{"formula": "Mg2YSi2", "sg": "P4/mmm", "case": "+1.6% biaxial strain in the (001) plane, other dimensions held", "xc": "DFT (r2SCAN)", "remark": "without LO-TO splitting", "ω_max(Γ) [cm^-1]": 476}
{"formula": "PdAs2", "sg": "No. 15", "xc": "DFT (r2SCAN)", "remark": "without LO-TO splitting", "ω_max(Γ) [cm^-1]": 267}
{"formula": "Li2TlSbBr6", "sg": "R-3", "xc": "optB88-vdW", "remark": "without LO-TO splitting", "ω_max(Γ) [cm^-1]": 252}
{"formula": "TaMoS3Te", "sg": "No. 156", "case": "+2% biaxial strain in the (0001) plane, other dimensions held", "xc": "r²SCAN+D3(BJ)", "remark": "without LO-TO splitting", "ω_max(Γ) [cm^-1]": 430}
{"formula": "CsLiSnF6", "sg": "No. 149", "xc": "SevenNet-0 (machine-learned potential)", "remark": "without LO-TO splitting", "ω_max(Γ) [cm^-1]": 519}
{"formula": "IrGa2", "sg": "No. 71", "xc": "DFT-PBEsol", "remark": "without LO-TO splitting", "ω_max(Γ) [cm^-1]": 257}
{"formula": "CdSiGeO5", "sg": "No. 15", "xc": "DFT-PBEsol", "remark": "without LO-TO splitting", "ω_max(Γ) [cm^-1]": 893}
{"formula": "Zr2RuVN4", "sg": "No. 156", "xc": "MACE-MPA-0 (machine-learned potential)", "remark": "without LO-TO splitting", "ω_max(Γ) [cm^-1]": 565}
{"formula": "Ca2BiSb2", "sg": "No. 71", "case": "-1.2% biaxial strain in the (100) plane", "xc": "PET-MAD-S 1.6 (machine-learned potential)", "remark": "without LO-TO splitting", "ω_max(Γ) [cm^-1]": 181}
{"formula": "cubic HgTe", "sg": "No. 216", "case": "-1.2% biaxial strain in the (001) plane", "xc": "Stillinger-Weber (force field)", "remark": "without LO-TO splitting", "ω_max(Γ) [cm^-1]": 172, "observed": "HgTe (zinc blende, F-43m): highest zone-centre phonon 116 cm⁻¹ (film, 1.5 K, resonant Raman scattering)"}
{"formula": "RbKTl2In4Te4", "sg": "No. 12", "xc": "SevenNet-l3i5 (machine-learned potential)", "remark": "without LO-TO splitting", "ω_max(Γ) [cm^-1]": 91}
{"formula": "In3Al3NP5", "sg": "No. 156", "case": "at 3 GPa", "xc": "GFN1-xTB (tight binding)", "remark": "without LO-TO splitting", "ω_max(Γ) [cm^-1]": 453}
{"formula": "BS", "sg": "P-3m1", "case": "on the lattice of BSe", "xc": "rVV10", "remark": "without LO-TO splitting", "ω_max(Γ) [cm^-1]": 995, "observed": "unstrained BS (rhombohedral layered r-BS, R-3m): highest zone-centre phonon 1041 cm⁻¹ (powder, Raman scattering)"}
{"formula": "Ba2RuZnO6", "sg": "No. 225", "case": "-2% uniaxial strain along [111]", "xc": "DFT (r2SCAN)", "remark": "not the ground state; without LO-TO splitting", "ω_max(Γ) [cm^-1]": 723}
{"formula": "CaZrP2O8", "sg": "No. 12", "xc": "MACE-MPA-0+D3(BJ) (machine-learned potential)", "remark": "without LO-TO splitting", "ω_max(Γ) [cm^-1]": 1157}
{"formula": "MgV2O6", "sg": "No. 12", "xc": "DFT-PBEsol", "remark": "without LO-TO splitting", "ω_max(Γ) [cm^-1]": 1002, "observed": "highest zone-centre phonon 925 cm⁻¹ (powder, Raman)"}
{"formula": "CoPS", "sg": "Pmn21", "xc": "DFT (r2SCAN)", "remark": "without LO-TO splitting", "ω_max(Γ) [cm^-1]": 470}
{"formula": "SrTiNb2O8", "sg": "C2/m", "case": "on the lattice of SrGeNb2O8", "xc": "SevenNet-0 (machine-learned potential)", "remark": "without LO-TO splitting", "ω_max(Γ) [cm^-1]": 896}
{"formula": "TaVMoRu", "sg": "No. 99", "case": "+1.5% biaxial strain in the (100) plane, other dimensions held", "xc": "DFT-PBEsol", "remark": "without LO-TO splitting", "ω_max(Γ) [cm^-1]": 291}
{"formula": "BaVN3", "sg": "Cmcm", "case": "at 8 GPa", "xc": "DFT (r2SCAN)", "remark": "without LO-TO splitting", "ω_max(Γ) [cm^-1]": 1210}
{"formula": "BaMg3O4", "sg": "No. 65", "xc": "PET-OMAD-S (machine-learned potential)", "remark": "without LO-TO splitting", "ω_max(Γ) [cm^-1]": 563}
{"formula": "BaZrSi2O7", "sg": "No. 5", "xc": "DFT (r2SCAN)", "remark": "without LO-TO splitting", "ω_max(Γ) [cm^-1]": 976}
{"formula": "RuPSe", "sg": "No. 14", "case": "+2.25% biaxial strain in the (001) plane, other dimensions held", "xc": "DFT (r2SCAN)", "remark": "without LO-TO splitting", "ω_max(Γ) [cm^-1]": 352}
{"formula": "Nb5Ir", "sg": "No. 65", "case": "on the lattice of V5Ir", "xc": "DFT-PBEsol", "remark": "without LO-TO splitting", "ω_max(Γ) [cm^-1]": 364}
{"formula": "CaYAgTe3", "sg": "Cmcm", "xc": "DFT-PBEsol", "remark": "without LO-TO splitting", "ω_max(Γ) [cm^-1]": 178}
{"formula": "In2AlP2As", "sg": "No. 119", "case": "-1.6% biaxial strain in the (001) plane", "xc": "GFN1-xTB (tight binding)", "remark": "without LO-TO splitting", "ω_max(Γ) [cm^-1]": 377}
{"formula": "Fr4Na4Te3Se", "sg": "No. 107", "case": "+3% uniaxial strain along [110], other dimensions held", "xc": "DFT-PBEsol", "remark": "without LO-TO splitting", "ω_max(Γ) [cm^-1]": 179}
{"formula": "CsCaN3O6", "sg": "No. 146", "xc": "DFT (r2SCAN)", "remark": "without LO-TO splitting", "ω_max(Γ) [cm^-1]": 1381}
{"formula": "InNbO4", "sg": "No. 63", "xc": "PET-OMAD-S (machine-learned potential)", "remark": "without LO-TO splitting", "ω_max(Γ) [cm^-1]": 884, "observed": "InNbO4 (P2/c): highest zone-centre phonon 817 cm⁻¹ (powder, Raman spectroscopy)"}
{"formula": "TaNb3CN3", "sg": "No. 99", "xc": "DFT-PBEsol", "remark": "without LO-TO splitting", "ω_max(Γ) [cm^-1]": 627}
{"formula": "CsIF6", "sg": "No. 166", "xc": "DFT (r2SCAN)", "remark": "without LO-TO splitting", "ω_max(Γ) [cm^-1]": 569}
{"formula": "Al4PtNi", "sg": "Cmmm", "xc": "EAM (force field)", "remark": "doubtful: it relaxed to a cell whose proportions differ from the given one's by over 8%; without LO-TO splitting", "ω_max(Γ) [cm^-1]": 315}